Calculated properties

ordered InP0.5As0.25Sb0.25 in P3m1, no. 156, at 4 gigapascals; DFT-LDA; volume per atom 26.1 Å³/atom
TaIr5 in P2/m; PET-OMat-S (machine-learned potential); volume per atom 15.0 Å³/atom
V3Al4 in Immm; hybrid DFT (HSE06); volume per atom 14.2 Å³/atom
NiCoZrSi2 in I-4m2, no. 119; DFT (r2SCAN); volume per atom 13.6 Å³/atom
AlCu5 in F-43m, no. 216; MS-B86bl; volume per atom 12.5 Å³/atom
zinc-blende cadmium selenide, -3% strain applied along the [111] axis; DFT (r2SCAN); volume per atom 28.6 Å³/atom [measured: unstrained CdSe (P63mc): volume = 28.05 Å³/atom (diffraction)]
KHf2N3 in P-3m1; DFT (r2SCAN); volume per atom 13.8 Å³/atom
SiGe3 in I-42d; DFT-LDA; volume per atom 21.2 Å³/atom